Computed values

Compound & Symmetry & System & experiment & Theory & Remark & Result \\
\hline
CuInBr$_{4}$ & C2/m & +1.2% (100) biaxial strain & - & rev-vdW-DF2 & - & computed smallest direct gap 0.350 eV \\
Mg$_{4}$Sn$_{3}$ & Immm & pressurized to 1.5 GPa & - & PET-OMat-S (machine-learned potential) & - & volume 23 Å³/atom \\
Li$_{3}$AcAs$_{2}$ & P$\bar{3}$m1 & - & - & SevenNet-l3i5 (machine-learned potential) & - & formation energy -1.0 eV/atom \\
Y$_{2}$NiGa & P4/mmm & - & - & DFT (PBEsol) & - & volume 20 Å³/atom \\
W$_{2}$Ta$_{3}$Ni & P4/mmm & shear strain of +6.75% between the [001] and [100] directions & - & r²SCAN+SOC & - & density of states within about 0.2 eV of the Fermi level 0.909 states/eV per atom; energy relative to the unstrained cell 16.53 meV/atom; shear stress 4.984 GPa \\
SbGaBr6 & R-3 & - & - & DFT (r2SCAN) & - & mean electron effective mass 0.96 m_e \\
Ag$_{9}$Cu & P4/m & - & - & GFN1-xTB (tight binding) & - & bulk modulus 110 GPa \\
Cr$_{7}$Ge & Pm$\bar{3}$ & -2% (111) biaxial strain & - & r²SCAN+SOC & - & density of states within about 0.2 eV of the Fermi level 0.764 states/eV per atom \\
GeAs$_{2}$Te$_{4}$ & R$\bar{3}$m & -2% uniaxial strain parallel to [11$\bar{2}$0] & - & rev-vdW-DF2 & - & energy relative to the unstrained cell 2.500 meV/atom; uniaxial stress, positive in tension -1.444 GPa \\
V$_{2}$MoTe$_{6}$ & P$\bar{6}$m2 & - & - & PBEsol+DMFT & - & largest lasting moment of a d shell in the paramagnet 0.794 μB; largest instantaneous moment of a d shell 2.009 μB; mass enhancement of the quasiparticles 1.821 \\
CoPtAuAgSn$_{4}$ & Cm & - & - & DFT (PBEsol) & - & mean distance from the Pt site to its 8 nearest neighbours 2.723 Å \\
CoSnAl$_{2}$ & Cmcm & using the CoGaAl$_{2}$ cell parameters & - & DFT (PBEsol) & - & density of states within about 0.2 eV of the Fermi level 0.393 states/eV per atom; shear modulus (Hill average) 61.22 GPa; Young's modulus (Hill average) 165.9 GPa; Poisson's ratio (Hill average) 0.355; longitudinal speed of sound in a polycrystal 6.259 km/s; transverse speed of sound in a polycrystal 2.969 km/s \\
Cs$_{3}$NaAu$_{2}$Sb$_{2}$ & Pm & - & - & DFT (r2SCAN) & doubtful & hole mass (harmonic mean over directions) 1.639 m_e \\
tetragonal diplatinum silicide & - & - & - & vdW-DF-cx & - & density of states within about 0.2 eV of the Fermi level 0.246 states/eV per atom; mean Fermi velocity 10.81 10⁵ m/s; shear modulus (Hill average) 61.51 GPa; Young's modulus (Hill average) 168.8 GPa; elastic constant C11 289.4 GPa; elastic constant C12 218.2 GPa \\
MnAl$_{12}$ & Im$\bar{3}$ & pressurized to 5 GPa & - & hybrid DFT (HSE06) & - & computed band gap 0.0 eV \\
HgZn$_{3}$S$_{3}$Te & R3m & - & - & DFT (r2SCAN) & - & density 5.591 g/cm³; mean distance to the nearest neighbour 2.411 Å; lattice constant a 3.981 Å; lattice constant c 40.29 Å; mean distance from the Hg site to its 4 nearest neighbours 2.696 Å \\
BeCu$_{3}$O$_{4}$ & P$\bar{4}$3m & - & - & DFT (PBEsol) & - & volume 10 Å³/atom \\
stishovite (silicon(IV) oxide) & P4$_{2}$/mnm & - & volume 7.77 Å³/atom (diffraction) & non-SCC DFTB (tight binding) & - & volume 7 Å³/atom \\
HfPtS$_{4}$ & I4$_{1}$md & - & - & rSCAN & doubtful: it includes the strain energy of another functional's geometry & formation energy -0.8 eV/atom \\
CuBS2 & I-42d & +0.8% biaxial strain in the (100) plane & - & DFT (r2SCAN) & - & volume 14 Å³/atom \\
NaRhS2 & R-3m & - & - & rVV10 & doubtful: it includes the strain energy of another functional's geometry & formation energy -0.8 eV/atom \\
BrI & Cmcm & -3% (001) biaxial strain & - & HSE06+D3 & - & longest distance from Br to its first shell of neighbours 2.713 Å; strain normal to the (001) plane 1.947 % \\
1T-PdSe2 & P-3m1 & -1.2% uniaxial strain along [0001] & unstrained PdSe2 (Pbca): volume 21.20 Å³/atom (diffraction) & DFT (PBEsol) & - & volume 19 Å³/atom \\
Ga4Al3SbAs6 & R3m & - & - & SevenNet-l3i5+D3(BJ) (machine-learned potential) & - & shear modulus (Hill average) 26.42 GPa; Young's modulus (Hill average) 69.72 GPa; elastic constant C11 103.0 GPa; elastic constant C12 44.81 GPa; elastic constant C13 42.54 GPa; elastic constant C33 114.2 GPa \\